Computed values

compound	symmetry	system	theory	result	lab value
Ge3Si	P-3m1, no. 164	-	PBEsol	ΔE_f 0.02 eV atom⁻¹	-
Tl2NaRbSi2	P4mm, no. 99	-	PET-OMat-S (machine-learned potential)	volume per atom 31.2 A^3/atom	-
ZnPd3	Pm-3m, no. 221	(001) biaxial strain, ε = +1.5%	LDA (VWN)	average DOS within approximately ±0.2 eV of the Fermi level 1.051 states/eV per atom; average band velocity magnitude at E_F 3.489 10⁵ m/s	-
Al3Sb2As	Cm, no. 8	-	PBEsol	volume per atom 27.0 A^3/atom	-
barium hexafluorostannate (BaSnF6)	Fm-3m, no. 225	(001) biaxial strain, ε = -1.6%	PET-MAD-S 1.6 (machine-learned potential)	strain energy 4.336 meV/atom; mean in-plane normal stress in the tension-positive convention -1.929 GPa	-
ZnSiO3	Amm2	-	MACE-MPA-0 (machine-learned potential)	bulk modulus B 100 GPa	ZnSiO3 (ilmenite): bulk modulus 216 GPa (K' assumed 4, static compression XRD)
CuAuPd	I4mm, no. 107	-	PBEsol	lowest optical phonon frequency at Γ (imaginary shown as negative) 112.4 1/cm; phonon-limited basal-plane resistivity at 300 K 2.358 μΩ·cm; c-axis electron-phonon resistivity at 300 K 2.446 μΩ·cm; electron-phonon coupling parameter 0.116; 300 K electron mean free path 44.73 nm	-
AuAg3S2	R-3m, no. 166	-	LAK	volume per atom 27.2 A^3/atom	AuAg3S2 (P4132): volume 19.13 Å³/atom (diffraction)
Al2Co3Mo3	R32, no. 155	8 GPa	SG4	average DOS within approximately ±0.2 eV of the Fermi level 0.837 states/eV per atom	-
ZnBe3Te4	P-43m, no. 215	-	HSE06	unit-cell edge length a 5.763 Å; ρ_calc 5.230 g/cc; average nearest-neighbor distance 2.480 Å	-
AgTlTe	P-6m2, no. 187	-	r2SCAN	lowest optical phonon frequency at Γ (imaginary shown as negative) 28.87 1/cm	-
Sn2MoHfS8	C2/m, no. 12	2 GPa	HSE03	average DOS within approximately ±0.4 eV of the Fermi level 0.340 states/eV per atom	-
AlAuHf	P-6m2, no. 187	-	PET-OMat-S (machine-learned potential)	volume per atom 18.2 A^3/atom	-
Sn4SrSe5	Immm, no. 71	-	HISS	calculated E_gap 0.57 eV	-
Al5P3As2	R3m	+2.4% biaxial strain in the (0001) plane	r2SCAN-L	volume per atom 22.1 A^3/atom	-
Pt2Ti2Mg	Immm, no. 71	-	PBEsol	lowest optical phonon frequency at Γ (imaginary shown as negative) 88.66 1/cm	-